DFT results

Task: estimate the r2SCAN+U result for Ag1 Cr1 O8 S2 (space group C2/m).
Answer: highest vibration at Γ, without the longitudinal shift 1276 cm⁻¹, share of the strongest infrared line in the strength of all 33 %, strength of the strongest infrared line 3274 km/mol per formula unit, strength per volume of all the infrared lines 65.97 km/mol per Å³ and frequency of the strongest infrared line 972 cm⁻¹

Q: What does r²SCAN give for Li2Ti4O9 (space group P-3c1)?
A: The highest vibration at Γ, without the longitudinal shift is 847 cm⁻¹, the strongest Raman line between 120 and 400 cm⁻¹ is 164 cm⁻¹, the scattering efficiency of the strongest Raman line between 120 and 400 cm⁻¹ is 618.5 10⁻⁹ per cm and steradian, the share of the strongest Raman line between 120 and 400 cm⁻¹ in the spectrum's area is 24 % and the scattering efficiency of all the Raman lines between 120 and 400 cm⁻¹, longitudinal ones aside is 1674.2 10⁻⁹ per cm and steradian.

Q: What does r²SCAN give for SrFe2As2 (space group I4/mmm)?
A: The highest vibration at Γ, without the longitudinal shift is 256 cm⁻¹, the lowest optical vibration is 95 cm⁻¹ and the frequency of Sr in step with its own copies is 85.6 cm⁻¹.
In the lab, SrFe2As2 (I4/mmm) shows a highest zone-centre phonon of 264 cm⁻¹ (tetragonal ThCr2Si2 type, 300 K, polarized Raman scattering).

Task: estimate the r2SCAN+rVV10 result for tin(II) hydroxychloride (Sn(OH)Cl) (space group P-1).
Answer: highest vibration at Γ, without the longitudinal shift 3583 cm⁻¹, strongest Raman line between 120 and 400 cm⁻¹ 161 cm⁻¹, scattering efficiency of the strongest Raman line between 120 and 400 cm⁻¹ 993.7 10⁻⁹ per cm and steradian, share of the strongest Raman line between 120 and 400 cm⁻¹ in the spectrum's area 45 % and scattering efficiency of all the Raman lines between 120 and 400 cm⁻¹, longitudinal ones aside 1303.5 10⁻⁹ per cm and steradian

Task: estimate the r²SCAN result for the Ca-Mg-Zn compound CaMgZn$_4$ (space group F-43m).
Answer: highest vibration at Γ, without the longitudinal shift 221 cm⁻¹, lowest optical vibration 105 cm⁻¹ and frequency of Ca in step with its own copies 196.3 cm⁻¹

Q: What does r²SCAN give for BaAu$_5$Si$_2$ (barium gold silicide) (space group Pnma)?
A: The highest vibration at Γ, without the longitudinal shift is 351 cm⁻¹, the lowest optical vibration is 21 cm⁻¹ and the frequency of Ba in step with its own copies is 78.6 cm⁻¹.

Task: estimate the r²SCAN result for Lu2ZrO5 (space group C2/m).
Answer: highest vibration at Γ, without the longitudinal shift 693 cm⁻¹, scattering efficiency of the strongest Raman line between 120 and 400 cm⁻¹ 37.6 10⁻⁹ per cm and steradian, share of the strongest Raman line between 120 and 400 cm⁻¹ in the spectrum's area 7 % and scattering efficiency of all the Raman lines between 120 and 400 cm⁻¹, longitudinal ones aside 200.9 10⁻⁹ per cm and steradian

Task: estimate the r²SCAN result for Ba3MoO6 (space group R-3).
Answer: highest vibration at Γ, without the longitudinal shift 732 cm⁻¹, strongest Raman line between 120 and 400 cm⁻¹ 196 cm⁻¹, scattering efficiency of the strongest Raman line between 120 and 400 cm⁻¹ 147.7 10⁻⁹ per cm and steradian, share of the strongest Raman line between 120 and 400 cm⁻¹ in the spectrum's area 14 % and scattering efficiency of all the Raman lines between 120 and 400 cm⁻¹, longitudinal ones aside 302.3 10⁻⁹ per cm and steradian

Task: estimate the r2SCAN+U+rVV10 result for molysite (FeCl3) (space group R-3).
Answer: highest vibration at Γ, without the longitudinal shift 323 cm⁻¹, share of the strongest infrared line in the strength of all 46 %, strength of the strongest infrared line 447 km/mol per formula unit, strength per volume of all the infrared lines 10.46 km/mol per Å³ and frequency of the strongest infrared line 246 cm⁻¹

Q: What does r²SCAN give for Sr2MgGe2O7 (space group P-421m)?
A: The highest vibration at Γ, without the longitudinal shift is 861 cm⁻¹, the strongest Raman line between 120 and 400 cm⁻¹ is 245 cm⁻¹, the scattering efficiency of the strongest Raman line between 120 and 400 cm⁻¹ is 30.2 10⁻⁹ per cm and steradian, the share of the strongest Raman line between 120 and 400 cm⁻¹ in the spectrum's area is 15 % and the scattering efficiency of all the Raman lines between 120 and 400 cm⁻¹, longitudinal ones aside is 60.5 10⁻⁹ per cm and steradian.

Q: What does r²SCAN give for ZrTa$_2$C$_2$ (zirconium tantalum carbide) (space group Immm)?
A: The highest vibration at Γ, without the longitudinal shift is 645 cm⁻¹, the lowest optical vibration is 152 cm⁻¹ and the root-mean-square frequency of the vibrations is 410 cm⁻¹.

Q: What does r²SCAN give for Ca$_2$Cu$_6$As$_5$ (calcium copper arsenide) (space group I4/mmm)?
A: The highest vibration at Γ, without the longitudinal shift is 225 cm⁻¹ and the lowest optical vibration is -47 cm⁻¹.